crystal; space group; theory; remark; result; lab value
Rh2HfAl; I4/mmm; r²SCAN; -; "shear modulus 85.1 GPa; E-modulus 224 GPa; Poisson ratio (ν) 0.32; crystallographic density D_x 11.1 g/cm³; B 205 GPa; universal anisotropy index A^U 0.66"; -
Ca2Zn2Ge; C2/m; r²SCAN; -; "C_abs/V of a small sphere in water (400–700 nm) 17 μm²/μm³; C_abs/V of a small sphere in water (700–1350 nm) 7.0 μm²/μm³"; -
OsCuBaO₆; C2; r²SCAN; -; cell volume per atom 14.8 Å³ per atom; -
GaMnIBr₄; P1̄; r2SCAN+U+rVV10; -; "Mn-site V_zz 3.12 ×10²¹ V/m²; Mn quadrupolar asymmetry parameter η_Q 0.90; Mn quadrupolar coupling constant C_Q (absolute value) 24.9 MHz; frequency of the uppermost Mn NQR line 6.69 MHz; Ga-site V_zz 2.97 ×10²¹ V/m²; Ga quadrupolar asymmetry parameter η_Q 0.35"; -
InPt₄Nd; F4̄3m; r²SCAN; -; "intraband plasma frequency 3.49 eV; rms band velocity at the Fermi level 4.00 ×10⁵ m/s; ρλ 17.0 ×10⁻¹⁶ Ω m²"; -
Pr3Au3Bi4; I-43d; r2SCAN+rVV10 shifted to the HSE06 gap; 4f levels left out; "long-wavelength refractive index 5.22; ε_∞ 27.3; refractive index at a wavelength of 589 nm 4.73; direct absorption edge (α = 1 μm⁻¹) 1.07 eV; calculated absorption onset energy minus bandgap 0.33 eV; direct absorption edge (α = 10 μm⁻¹) 1.17 eV"; -
InGdI; P3̄m1; r2SCAN+rVV10; -; ΔH_f -1.03 eV atom⁻¹; -
BiCa₂Ba₂PO; I4mm; r2SCAN+rVV10; -; "shear modulus 30.3 GPa; E-modulus 74.8 GPa; Poisson ratio (ν) 0.23; crystallographic density D_x 5.13 g/cm³; B 46.2 GPa; universal anisotropy index A^U 0.58"; -
AuCdRbS₂; Pcca; r2SCAN+rVV10; -; cell volume per atom 26.6 Å³ per atom; volume = 27.03 Å³/atom (diffraction)
NbInB₂O₆; Pmn2₁; r²SCAN; -; "average Bader volume of In 30.8 Å³; average Bader volume of Nb 9.0 Å³; average Bader volume of B 1.7 Å³; average Bader volume of O 16.3 Å³"; -
RhNa₂F₅; Cmcm; r2SCAN shifted to the HSE06 gap; -; "direct absorption edge (α = 1 μm⁻¹) 3.27 eV; calculated absorption onset energy minus bandgap 0.35 eV; direct absorption edge (α = 10 μm⁻¹) 3.30 eV; optical absorption coefficient for vertical transitions at a wavelength of 589 nm 0.00 per μm; ideal solar cell efficiency for a 0.5 μm thick absorber with direct absorption only 2.5 %"; -
Ga₂RbCsBr₈; R3̄; r2SCAN+rVV10; -; effective mass of electrons 0.55 m₀; -
Al₂IrMn; I4/mmm; r²SCAN; -; "ε″ (interband, 3 eV) 14; ε″ (interband, 5 eV) 8.3"; -
ZnPdRhHf; I4̄m2; r²SCAN; -; cell volume per atom 15.5 Å³ per atom; -
Ga₄Cu₃La₂Ge; P4̄m2; r²SCAN; -; "minimum Cu–Ga interatomic distance 2.42 Å; minimum Ga–Ge interatomic distance 2.57 Å; minimum La–Ga interatomic distance 3.23 Å"; -
Sn₃Zn₄Sr₂Ge; P4̄m2; r²SCAN; -; DOS at E_F 0.26 per eV per atom; -
CrTi2S4; C2/m; r²SCAN; -; "Cr 3d orbital occupancy per atom 4.8; DOS-weighted average of E − E_F over occupied Cr 3d states -2.68 eV; Ti 3d orbital occupancy per atom 2.8; DOS-weighted average of E − E_F over occupied Ti 3d states -3.11 eV; S 3p orbital occupancy per atom 4.7; DOS-weighted average of E − E_F over occupied S 3p states -4.48 eV"; -
CaCu6Ga2; P4/mmm; r²SCAN; -; "average net Bader charge per Ca atom 1.40 e; average net Bader charge per Cu atom -0.13 e; average net Bader charge per Ga atom -0.30 e"; -
Pd₂Ni₂TiHf₂As₄; Pm; r²SCAN; -; cell volume per atom 16.3 Å³ per atom; -
VGaRbF₆; P312; r2SCAN+U; -; effective mass of electrons 0.62 m₀; -
Ta3Nb4Mn; P4/mmm; r²SCAN; -; "N(E_F) including spin-orbit coupling 1.20 per eV per atom; atomisation energy per atom including spin-orbit effects 6.37 eV atom⁻¹"; -
RhTe; P63/mmc; r²SCAN; -; "N_4d(E_F) of Rh in states/(eV·Rh atom) 0.67; N_5s(E_F) of Te in states/(eV·Te atom) 0.086; N_5p(E_F) of Te in states/(eV·Te atom) 0.35"; -
Cu2MgSnSe4; Pmn21; r2SCAN shifted to the HSE06 gap; -; "long-wavelength refractive index 2.86; ε_∞ 8.18; refractive index at a wavelength of 589 nm 3.09; Δn(λ → ∞) 0.155; birefringence at a wavelength of 589 nm 0.470; direct absorption edge (α = 1 μm⁻¹) 1.09 eV"; -
La2CuO4; Cmce; r²SCAN; -; "Cu quadrupolar coupling constant C_Q (absolute value) 50.3 MHz; frequency of the uppermost Cu NQR line 25.2 MHz"; -